DFT results

Crystal & Symmetry & System & experiment & Functional & Result \\
\hline
NaBiSeS & I41md & - & - & DFT-LDA & mass per unit volume 6.023 g/cc; ⟨dNN⟩ 2.805 Å; cell parameter a 5.699 Å; unit cell dimension c 11.65 Å; average distance from S to its 6 nearest neighbors 2.845 Å; average distance from Se to its 6 nearest neighbors 2.898 Å \\
monoclinic InGaO3 & #12 & - & - & MACE-MPA-0 (machine-learned potential) & ΔHf -1.89 eV atom⁻¹ \\
LiInO2 & #166 & (11-20)-oriented surface, 4.8 Å film & bulk LiInO2 (tetragonal, I41/amd): band gap 4.0 eV (powder, UV-vis diffuse reflectance) & PBE0@PBE & calculated VBM–CBM gap 3.43 eV \\
Ti9Se2 & #55 & (0 1 0)-oriented surface, 7.7 Å film & - & GGA-PBEsol & surface energy γ 1.60 J/m2 \\